compound  symmetry  system  functional  remark  result  experiment
MoSe2S2  R-3  -  r2SCAN, from the optical spectrum  -  Drude plasma energy ħω_p 2.19 eV  -
cubic Cs2SeCl6  Fm-3m, cubic  -  the Bethe-Salpeter equation (on r2SCAN's bands)  -  BSE-calculated electron–hole binding energy of the lowest-lying spin-singlet exciton 1.013 eV; E(first bright exciton) − E(S1) 155 meV; total oscillator strength of the lowest bright exciton 1.42 per nm³; singlet–triplet exchange splitting of the lowest exciton 973.9 meV  -
tetragonal InAgGeS4  I-4, tetragonal  -  r2SCAN, of the electrons alone, at long wavelengths  -  RI 2.463; birefringence Δn 0.020  -
tetragonal Mg2RbSb2  I4/mmm, tetragonal  -  r2SCAN, from the optical spectrum  -  Drude plasma energy ħω_p 2.57 eV  -
tetragonal Hg2CsI5  I4/mcm, tetragonal  -  HSE06  -  theoretical band gap 2.33 eV  -
Cs2NaSbS4  I-42m  -  a learned potential, harmonic, on a structure that the potential relaxed and DFT didn't  -  lowest zone-center optical phonon frequency (MLIP, imaginary shown as negative) 42 cm⁻¹; MLIP highest zone-center phonon frequency without the non-analytical correction 381 cm⁻¹; lowest cell-doubling zone-boundary phonon frequency (MLIP, imaginary modes shown as negative) 9 cm⁻¹; most negative phonon frequency (MLIP, 0 if no imaginary modes) 0 cm⁻¹; MLIP maximum phonon frequency 398 cm⁻¹; MLIP-predicted mean phonon wavenumber 159 cm⁻¹  -
orthorhombic Re2PrC2  Fddd, orthorhombic  -  r²SCAN  -  E_form -0.03 eV atom⁻¹  -
monoclinic Pb4SBr6  Cm, monoclinic  -  r2SCAN+rVV10  -  net magnetic moment μ 0.00 Bohr magnetons per atom  -
orthorhombic SbSeBr  Pnma, orthorhombic  -  rev-vdW-DF2  -  V/N 28.9 A^3/atom  -
trigonal SnAu3Li2  P-3m1, trigonal  pair: Li Sn  a learned potential  -  lowest energy to swap two atoms with a machine-learned force field (MLFF-optimized cells, not reoptimized by DFT) 0.36 eV; ΔE of the lowest-energy other atomic arrangement vs. the reference crystal by machine-learning force field (minimal cells, or any cell if clearly more stable than the reference, MLFF-relaxed and not DFT-relaxed) -9 meV/atom  -
cubic RhBaFrH6  F-43m, cubic  -  r²SCAN  -  E_form -0.48 eV atom⁻¹  -
trigonal Cu3CsS2  P-3m1, trigonal  -  r2SCAN+rVV10, with polar phonons by Feynman's polaron  -  phonon-renormalised electron mass (Fröhlich polaron) 0.537 m_e; phonon-renormalized hole mass (Fröhlich polaron) 1.080 m_e  -
tetragonal WSBr4  I4, tetragonal  gap: HSE06, wavelength: 589, thickness: 500  r2SCAN+D4 with independent particles and HSE06's gap, where absorption reaches 1 per μm  by direct transitions alone, 0.10 eV above the indirect gap  photon energy at which the absorption coefficient reaches 1 μm⁻¹ 2.31 eV  -
CaNiH3  Pm-3m  -  r2SCAN, from the Fermi surface  -  average Drude plasma frequency 5.26 eV  -
hexagonal SrNaBrCl2  P63mc, hexagonal  -  GGA-PBEsol  -  largest e33 over all crystal orientations 0.62 C m⁻²; d33,max 53.6 pC/N; maximum longitudinal piezoelectric voltage coefficient 535.0 mV m/N; maximum shear piezoelectric coefficient 51.3 pC/N; dh 28.5 pC/N; max. k_t² 21.7 %  -
beta-LiAsSe2  -  -  r²SCAN  -  E_form -0.64 eV atom⁻¹  -
trigonal RaGeTeO6  P312, trigonal  -  r²SCAN  -  mass density 6.32 g/cm³; signed distance to the hull of all other phases (positive above) -54 meV/atom; energy of cohesion 4.67 eV atom⁻¹  -
ThSe  Fm-3m  -  r2SCAN+rVV10  -  V/N 26.0 A^3/atom  volume 25.19 Å³/atom (diffraction)
cubic Bi2Sm2Si3O12  I213, cubic  -  r²SCAN  -  mass density 6.20 g/cm³; signed distance to the hull of all other phases (positive above) 27 meV/atom  -
orthorhombic WNbCsO6  Imma, orthorhombic  -  HSE06  -  theoretical band gap 4.15 eV  WNbCsO6 (alloy, Fd-3m): band gap 3.5 eV (diffuse reflectance)
orthorhombic PbSe  Cmcm, orthorhombic  -  r2SCAN+rVV10  -  min. optical phonon freq. 19 cm⁻¹; highest Γ-point phonon frequency including LO–TO splitting 170 cm⁻¹; total hyperbolic bandwidth 133 cm⁻¹  -
CoNiBeSi  P42/mmc  -  r2SCAN, Reuss's bound at 300 K  -  BR (300 K, r2SCAN) 209.7 GPa  -
orthorhombic MoZrGe  Pnma, orthorhombic  -  r²SCAN  -  mass density 8.23 g/cm³; signed distance to the hull of all other phases (positive above) -33 meV/atom; energy of cohesion 5.71 eV atom⁻¹; DOS at EF 0.40 per eV per atom  -
monoclinic BeHg2BiF7  Cc, monoclinic  -  HSE06  -  theoretical direct band gap 3.85 eV; theoretical band gap with SOC 3.78 eV; mass density 6.65 g/cm³; signed distance to the hull of all other phases (positive above) 37 meV/atom  -
monoclinic SiO2  Cc, monoclinic  -  r²SCAN  -  high-frequency dielectric constant ε∞ 2.19  SiO2 (amorphous): electronic permittivity 2.13
tetragonal SiSeS  I4122, tetragonal  -  r2SCAN+rVV10  -  theoretical band gap 2.24 eV  -
Sc2VO4(AsO4)  I-4m2  -  r2SCAN+rVV10  -  V/N 11.5 A^3/atom  -
orthorhombic AuRbO2  Cmcm, orthorhombic  -  r²SCAN  -  high-frequency dielectric constant ε∞ (r2SCAN) 3.25  -
trigonal ZrMg6CaB4  P3m1, trigonal  wavelength: 800, thickness: 10  PBEsol, for the best-conducting or the mean polarisation  -  lowest plasmon resonance energy (max-conductivity or avg. polarization) 6.37 eV  -
orthorhombic SrAg2SiSe4  I222, orthorhombic  -  HSE06  -  theoretical band gap 1.02 eV  -
tetragonal Li2RbAsS4  I-42m, tetragonal  -  r²SCAN  -  V/N 23.6 A^3/atom  -
Cs2TeSeS  Cc  -  r2SCAN+rVV10, under hydrostatic pressure  -  bulk modulus under hydrostatic pressure 16 GPa  -